Calculated properties

Ag2SnTeSe2 (Cmc21) by r2SCAN -> ε<sub>∞</sub> (r2SCAN) 10.90
Cu<sub>3</sub>MgV<sub>4</sub>O<sub>14</sub> (P1) by r2SCAN+U+rVV10 -> formation energy -1.98 eV/atom
defect chalcopyrite zinc indium telluride by r2SCAN+rVV10 -> cell volume per atom 33.6 Å3/atom
tetragonal pentamolybdenum trisilicide (I4/mcm) by the RPA on the bulk modulus (on r2SCAN's orbitals) -> bulk modulus K calculated within the RPA 245 GPa [experimental value: bulk modulus = 242 GPa (single crystal, average of single-crystal elastic constants)]
BaHgS2 (Pmc21), (010) surface by r2SCAN -> surface formation energy 0.48 J m⁻²
PKU-5 (Al4B6O15) by r2SCAN -> cell volume per atom 9.8 Å3/atom
Y<sub>4</sub>Ni<sub>3</sub>Pb<sub>4</sub> (R3) by r2SCAN -> magnetic moment 0.00 Bohr magnetons per atom
Mg4HgO5 (C2/m) by r2SCAN -> magnetic moment 0.00 Bohr magnetons per atom
Mn<sub>2</sub>Ge (P6<sub>3</sub>/mmc) by PBEsol+DMFT at 600 K with a fixed double counting, paramagnetic -> computed paramagnetic-phase band gap from dynamical mean-field theory 0.0 eV, max. local √⟨m_z²⟩ (DMFT) 3.60 Bohr magnetons, largest dynamically screened local magnetic moment along a single axis in the paramagnetic phase (DMFT) 3.42 Bohr magnetons
Bi<sub>2</sub>O<sub>3</sub> (bismuth trioxide) (P-42<sub>1</sub>c) by HSE06 -> computed min. direct gap 2.56 eV [experimental value: band gap = 2.58 eV (β, tetragonal)]
orthorhombic CeFe2H6 (Cmmm, orthorhombic), (021) surface plane by r2SCAN -> electron work function 3.57 eV
CuPt-ordered GaAlAs<sub>2</sub> by the RPA on a reaction (on r2SCAN's orbitals) -> RPA reaction energy for release of solid As 0.85 eV per As atom